Calculated properties

[HSE] SrCaAlGa (space group F-43m): average volume per atom = 28 Å³ per atom
[HISS] InZnAu4Sr (space group I-4m2): average volume per atom = 20 Å³ per atom
[GGA-PBEsol] B4 zinc oxide, ε_[1-100] = -0.5%, uniaxial: average volume per atom = 12 Å³ per atom; vs experiment: unstrained ZnO (P63mc): volume 11.90 Å³/atom (293 K, diffraction)
[GFN1-xTB (tight binding)] Al2GaInP4 (space group Cm), biaxially strained by -1.5% in the (001) plane: average volume per atom = 22 Å³ per atom
[r²SCAN] hexagonal barium bromide: average volume per atom = 34 Å³ per atom; vs experiment: BaBr2 (Pnma): volume 33.90 Å³/atom (diffraction)
[MACE-MPA-0 (machine-learned potential)] MgLaCu2 (space group R-3m): average volume per atom = 21 Å³ per atom
[GGA-PBEsol] Fr2MnI2Cl4 (space group I4/mmm), +1% biaxial strain in the (001) plane: average volume per atom = 33 Å³ per atom
[HSE] NbLa2KO6 (space group C2/m), biaxially strained by -1% in the (001) plane: average volume per atom = 16 Å³ per atom
[r²SCAN] CrPt5 (space group P4/mmm): average volume per atom = 15 Å³ per atom
[BEEF-vdW] L10 manganese aluminum: average volume per atom = 13 Å³ per atom
[rVV10] beryllium sulfide (space group P4/nmm): average volume per atom = 16 Å³ per atom
[GGA-PBEsol] Sn3CaSe4 (space group Cmmm): average volume per atom = 26 Å³ per atom
[GGA-PBEsol] Sr2La4Pd3Pt3 (space group I4/mmm): average volume per atom = 24 Å³ per atom
[GGA-PBEsol] Li2BaSiTe3Se (space group Cm): average volume per atom = 29 Å³ per atom
[HSE] Sn3Ba2O8 (space group C2/m), biaxially strained by -0.75% in the (001) plane: average volume per atom = 16 Å³ per atom
[EAM (force field)] Ti2Ag5Au (space group Cmmm): average volume per atom = 17 Å³ per atom